Measurements on bulk CdCl2 (R-3m) find a band gap of 6.4 eV (single crystal, near-normal-incidence reflectance). Within DFT-HSE06, a (001) slab of cadmium chloride CdCl2 (Pnnm) (film thickness 5.8 Å) is found to have a calculated band gap of 3.7 eV.